DFT results

CsPbBr2I in P4/mmm (under uniaxial strain of -1.6% in the [110] direction) was studied in DFT-PBEsol (remark: without LO-TO splitting), where its top zone-centre optical mode equals 93 cm⁻¹.
Within DFT-PBE, a free-standing 2D crystal of niobium sulfide (NbS2) (remark: without LO-TO splitting) is found to have a top zone-centre optical mode of 375 cm⁻¹.
Within PBE+D3(BJ), CdSnPBi in R3m (remark: without LO-TO splitting) is found to have a top zone-centre optical mode of 291 cm⁻¹.
Within GFN1-xTB (tight binding), CuPt-ordered Ga0.5Al0.5As (under uniaxial strain of +2.4% in the [0001] direction) (remark: without LO-TO splitting) is found to have a top zone-centre optical mode of 317 cm⁻¹.
calcium tin titanium oxide (CaSnTi2O6) in Amm2 was studied in MACE-MPA-0 (machine-learned potential) (remark: without LO-TO splitting), where its top zone-centre optical mode equals 795 cm⁻¹.
GaAlNP in P3m1 (under uniaxial strain of +2% in the [0001] direction) was studied in DFT-PBEsol (remark: without LO-TO splitting), where its top zone-centre optical mode equals 524 cm⁻¹.
yttrium scandium indium nitride (YScInN3) in P3m1 was studied in DFT (LDA) (remark: without LO-TO splitting), where its top zone-centre optical mode equals 599 cm⁻¹.
Within DFT-PBEsol, ordered Hf0.25Zr0.5Ti0.25O2 in C222 (shear strain of +1.5% between the [010] and [100] directions) (remark: without LO-TO splitting) is found to have a top zone-centre optical mode of 812 cm⁻¹.
InBNP in P3m1 (at a pressure of 5 GPa) was studied in DFT-PBE (remark: without LO-TO splitting), where its top zone-centre optical mode equals 934 cm⁻¹.
Within MEAM (force field), MnFe4Co5 in P2/m (remark: without LO-TO splitting) is found to have a top zone-centre optical mode of 417 cm⁻¹.
Within DFT (r2SCAN), cesium lithium indium chloride (Cs2LiInCl6) in Fm-3m (remark: without LO-TO splitting) is found to have a top zone-centre optical mode of 283 cm⁻¹. Experiment gives Cs2LiInCl6 (R-3m) a highest zone-centre phonon of 321 cm⁻¹ (powder, Raman).
Within DFT-PBE, B2 VRu in Pm-3m (remark: without LO-TO splitting) is found to have a top zone-centre optical mode of 67 cm⁻¹.